First-principles data

formula  symmetry  system  theory  remark  result  experimental value
scandium antimonide Sc$_{3}$Sb$_{2}$  R$\bar{3}$m  -  r²SCAN  -  formation energy -0.8 eV atom⁻¹  -
titanium molybdenum aluminum carbide Ti$_{5}$MoAl$_{2}$C$_{4}$  P3m1  -  LDA  doubtful: it includes the strain energy of another functional's geometry  formation energy -0.8 eV atom⁻¹  -
MnPt  P4/mmm  -  r²SCAN+rVV10  -  net magnetic moment μ 0.0 μB per atom  -
potassium silver thorium sulfide K$_{2}$Ag$_{2}$ThS$_{4}$  C2/m  -  PBEsol  -  Debye temperature Θ$_{D}$ from the average sound velocity 220.1 K  -
TaTiRu$_{10}$ intermetallic  Imm2  -  HSE12s  -  density of states within about 0.4 eV of the Fermi energy 0.837 states/eV per atom; ΔE$_{mix}$ vs. P$\bar{6}$2m TaRu$_{5}$ and P$\bar{6}$2m TiRu$_{5}$ 2.631 meV/atom  -
Ti$_{4}$MoIr$_{3}$ intermetallic  I4/mmm  -  PBEsol  -  stiffness matrix element C33 402.9 GPa; stiffness matrix element C44 100.5 GPa; Poisson's ratio ν$_{H}$ in the Hill approximation 0.342; longitudinal wave speed c$_{L}$ in a polycrystal 5.334 km/s; transverse wave speed c$_{T}$ in a polycrystalline solid 2.612 km/s; Debye temperature Θ$_{D}$ from the average sound velocity 357.0 K  -
Cs2ZnF4  I4/mmm  -  PET-MAD-S 1.6 (machine-learned potential)  without LO-TO splitting  highest Γ-point phonon frequency 387 cm-1  -
barium strontium telluride Ba$_{4}$SrTe$_{5}$  R$\bar{3}$m  uniaxially strained by +1.2% along [0001]  MS-PBEl  -  calculated bandgap energy 2.1 eV  -
magnesium molybdenum selenide MgMoSe$_{4}$  C2/c  -  LDA  -  density of states within about 0.4 eV of the Fermi energy 0.388 states/eV per atom  -
SnGe$_{5}$S$_{2}$Te$_{4}$  Cm  -  PET-OMAD-S (machine-learned potential)  -  lowest q = 0 optical phonon frequency ν$_{opt}$ (minus sign if imaginary) 42.59 cm-1  -
MgBi2Te4  R-3m  +2.4% shear strain between [0001] and [1-100]  optB86b-vdW  -  strain energy 1.480 meV/atom; τ$_{shear}$ 0.618 GPa  -
molybdenum oxide MoO$_{2}$  Fm$\bar{3}$m  -  HISS  -  maximum local spin moment 1.472 Bohr magnetons  -
TaNbPd$_{2}$ intermetallic  P4/mmm  -  HSE12s  -  calculated bandgap energy 0.0 eV  -
Zr2S2SeTe  P3m1  -  optB88-vdW  -  lowest q = 0 optical phonon frequency ν$_{opt}$ (minus sign if imaginary) 26.69 cm-1  -
AlIn$_{3}$N$_{2}$As$_{2}$  R3m  -  r²SCAN  -  density of states within about 0.2 eV of the Fermi energy 0.089 states/eV per atom  -
GaAl2BP4  R3m  +1.2% biaxial strain in the (0001) plane  PBEsol  -  strain energy 3.137 meV/atom; average in-plane stress (tensile positive) 2.273 GPa  -
zirconium cobalt phosphide ZrCo$_{2}$P$_{2}$  I4/mmm  -  HSE06  -  atomic volume 13 Å3/atom  -
L12-ordered CuAu$_{3}$  -  +3.6% shear deformation between [110] and [001]  HSE06  -  calculated bandgap energy 0.0 eV  unstrained CuAu3 (ordered L1_2, Pm-3m): band gap 0 eV (metallic, no gap)
TlSbF$_{6}$  C2/m  +1% biaxial strain in (001), no Poisson relaxation  PBEsol  -  calculated bandgap energy 4.3 eV  -
Li4OCl2  I4/mmm  -  PBEsol  -  atomic volume 13 Å3/atom  -
TiSi$_{2}$C$_{3}$  P3m1  pressure: 5 GPa  GW (G₀W₀@PBEsol)  -  calculated lowest direct bandgap 1.857 eV  -
tetragonal scheelite VBiO$_{4}$  -  +2% biaxial strain in (001), no Poisson relaxation  evGW@r²SCAN  -  calculated lowest direct bandgap 4.226 eV  -
ZnMg$_{3}$Na$_{2}$K$_{2}$P$_{4}$  Fmm2  -  HSE06  -  atomic volume 23 Å3/atom  -
trigonal BaSi$_{2}$  -  -0.75% isotropic strain within the (11$\bar{2}$0) plane  MACE-MPA-0 (machine-learned potential)  -  strain energy 0.783 meV/atom; average in-plane stress (tensile positive) -0.658 GPa  -
Ga$_{2}$Li$_{2}$S$_{3}$Se  C2  +6.75% shear deformation between [001] and [010]  DD-r²SCANH  -  calculated lowest direct bandgap 4.629 eV  -
tungsten ruthenium vanadium carbide WRu$_{2}$VC$_{4}$  Pmm2  -  SevenNet-l3i5 (machine-learned potential)  -  lowest q = 0 optical phonon frequency ν$_{opt}$ (minus sign if imaginary) -53.68 cm-1  -
yttrium palladium germanide YPd$_{2}$Ge$_{2}$  I4/mmm  -  RPA@r²SCAN  -  formation energy -0.8 eV atom⁻¹  -
sodium zinc arsenide NaZnAs  P$\bar{6}$m2  -  HSE06  -  density 3.930 g/cm3; mean nearest-neighbor separation 2.710 Å; length of lattice vector a 4.159 Å; c-axis length 4.606 Å; average Na-site bond length (12 nearest neighbors) 3.327 Å  -
Al$_{2}$Se$_{2}$Te  I4$_{1}$md  -  DD-r²SCANH  -  calculated lowest direct bandgap 3.958 eV  -
LaSbO4  I41/a  -  DD-r²SCANH  -  calculated lowest direct bandgap 5.686 eV  -
SrO  P63mc  -  r²SCAN  without LO-TO splitting  highest Γ-point phonon frequency 450 cm-1  SrO (Fm-3m): highest zone-centre phonon 227 cm⁻¹ (infrared dielectric response)
LaAcCs$_{2}$Se$_{3}$S  Pm  -  HSE06  -  atomic volume 37 Å3/atom  -